Simulation summary

Task: estimate the DFT-PBEsol result for ZnHgV<sub>2</sub>O<sub>7</sub> (space group C2) (C2 order with 33% unlike pairs).
Answer: optical absorption threshold at 10 per micron 2.494 eV, reflectivity at 589 nm 24.76 %, real refractive index (589 nm) 2.957, optical extinction coefficient at a wavelength of 589 nm 0.252, real refractive index (193 nm) 1.769 and optical extinction coefficient at a wavelength of 193 nm 1.580

Q: What does TM give for FeGe<sub>2</sub>SeTe<sub>2</sub> (space group Immm) (remark: not the ground state)?
A: The density of states within about 0.2 eV of the Fermi energy is 0.476 states/eV per atom, the degree of spin polarisation around E<sub>F</sub> is -31.89 % and the largest local spin magnetic moment μ<sub>spin</sub> is 3.128 μB.

Task: estimate the DFT-r2SCAN result for Sc<sub>2</sub>OsAg (space group P4/mmm) (remark: doubtful: it includes the strain energy of another functional's geometry).
Answer: heat of formation -0.5 eV/atom

Task: estimate the mBEEF result for CsMg<sub>4</sub>SbBi<sub>2</sub> (space group P4/mmm).
Answer: heat of formation -0.5 eV/atom

In the lab, unstrained Hf2Ge (I4/mcm) shows a band gap of 0 eV (metallic, no gap).
Task: estimate the DFT-HSE06 result for Hf<sub>2</sub>Ge (space group I4/mcm) (+3% uniaxial strain along [110]).
Answer: calculated band gap 0.0 eV

Task: estimate the DFT-r2SCAN result for Pb<sub>3</sub>SnSe<sub>2</sub>Te<sub>2</sub> (space group P4/mmm) (-0.75% uniaxial strain along [110]).
Answer: average lateral strain 0.050 %

Q: What does GAM give for LiGeBiSe<sub>3</sub> (space group P3m1)?
A: The low-frequency dielectric constant is 87.

As measured, MnS (α, Fm-3m) at ambient pressure has an ordered moment of 5 μB (for Mn, 4.2 K).
Task: estimate the mTASK result for MnS (space group P4<sub>2</sub>/mnm) (at 5 GPa).
Answer: largest local spin magnetic moment μ<sub>spin</sub> 4.222 μB